IrVO3 [No. 6] by r²SCAN+U (remark: the magnetic order is undecided) -> largest atomic moment 0.89 μB, magnetisation 0.29 T, size of the spin polarisation at Fermi level 17 %, lead of parallel spins over the best other order 0.0 meV per magnetic atom
Gd4NiCr2TiO12 [No. 2] by PBEsol -> largest atomic moment 6.75 μB, magnetisation 1.27 T, lead of parallel spins over the best other order -47 meV per magnetic atom
GdZrO4 [No. 55] by r2SCAN -> largest atomic moment 6.87 μB, magnetisation 0.00 T, lead of parallel spins over the best other order -2 meV per magnetic atom
CrIr [No. 123] by r2SCAN -> largest atomic moment 2.63 μB, magnetisation 0.00 T, size of the spin polarisation at Fermi level 0.00 %, lead of parallel spins over the best other order -234.4 meV per magnetic atom
Mn5AgGe4 [No. 148] by r2SCAN (remark: the magnetic order is undecided) -> largest atomic moment 3.48 μB, magnetisation 1.18 T, size of the spin polarisation at Fermi level 15 %, lead of parallel spins over the best other order 1 meV per magnetic atom
FeInWO6 [No. 149] by r²SCAN+U -> largest atomic moment 4.00 μB, magnetisation 0.00 T, lead of parallel spins over the best other order -8 meV per magnetic atom
Cu2MnHfS4 [No. 12] by r²SCAN+rVV10 -> largest atomic moment 4.30 μB, magnetisation 0.00 T, lead of parallel spins over the best other order -18 meV per magnetic atom
Ru2WO7 [No. 2] by r²SCAN+rVV10 -> largest atomic moment 0.99 μB, magnetisation 0.21 T, size of the spin polarisation at Fermi level 93 %
Ti5Sn2Si [No. 140] by r2SCAN -> largest atomic moment 0.32 μB, magnetisation 0.00 T, size of the spin polarisation at Fermi level 0.00 %, lead of parallel spins over the best other order -4 meV per magnetic atom
Li2Mg2NiMnMo2O8 [No. 21] by r²SCAN+U -> largest atomic moment 4.15 μB, magnetisation 0.00 T, lead of parallel spins over the best other order -127.7 meV per magnetic atom
MnP [No. 62] by PBEsol (remark: the magnetic order is undecided) -> largest atomic moment 0.57 μB, magnetisation 0.00 T, size of the spin polarisation at Fermi level 0.00 %, lead of parallel spins over the best other order 0.0 meV per magnetic atom [observed: ordered moment = 1.3 μB (for Mn), saturation moment per atom = 0.645 μB (0 K)]
YCuNiS4 [No. 10] by r²SCAN+rVV10 -> largest atomic moment 1.28 μB, magnetisation 0.00 T, size of the spin polarisation at Fermi level 0.00 %, lead of parallel spins over the best other order -94 meV per magnetic atom
CaNi5N4 [No. 115] by r2SCAN -> largest atomic moment 0.97 μB, magnetisation 0.18 T, size of the spin polarisation at Fermi level 53 %, lead of parallel spins over the best other order -13 meV per magnetic atom
Ca2Ge2O6(O2) [No. 146] by r2SCAN (remark: the magnetic order is undecided) -> largest atomic moment 0.57 μB, magnetisation 0.14 T, lead of parallel spins over the best other order 0.0 meV per magnetic atom
CoVWN4 [No. 20] by r2SCAN (remark: the magnetic order is undecided) -> largest atomic moment 2.18 μB, magnetisation 0.31 T, size of the spin polarisation at Fermi level 44 %
FePd2Ga7 [No. 139] by r2SCAN (remark: the magnetic order is undecided) -> largest atomic moment 2.23 μB, magnetisation 0.15 T, size of the spin polarisation at Fermi level 41 %, lead of parallel spins over the best other order 2 meV per magnetic atom